Simulation summary

NaBiS2(11-20) surface [R-3m, rhombohedral], 4.0 Å thin film
functional: PBE
calculated band gap: 2.33 eV
observed: NaBiS2 (alloy, Fm-3m): band gap = 1.4 eV (nanostructure, optical absorption)

1T-HfS2 [P-3m1, trigonal], 2D sheet, thickness 1 layer
functional: HSE06@PBE
calculated band gap: 2.13 eV
observed: bulk HfS2 (P-3m1): band gap = 1.96 eV

Ge2SbAlSe5 [P3m1, trigonal]
functional: LDA
calculated band gap: 0.25 eV

VNbO4 [P-421m, tetragonal]
functional: PBE
calculated band gap: 0.00 eV

Fe3Co(100) surface [Pmma, orthorhombic], 4.0 Å thin film
functional: LDA
calculated band gap: 0.00 eV

zincblende CdTe
functional: HSE06@PBE
calculated band gap: 1.29 eV
observed: band gap = 1.44 eV (298 K)

SnSSe [P3m1, trigonal], 2D sheet, thickness of 3 layers
functional: LDA
calculated band gap: 0.63 eV
observed: SnSSe (alloy, P-3m1): band gap = 1.59 eV (nanostructure, diffuse reflectance)

AgCuAl2 [P-6m2], (11-20) surface, 7.1 Å film
functional: PBEsol
calculated band gap: 0.00 eV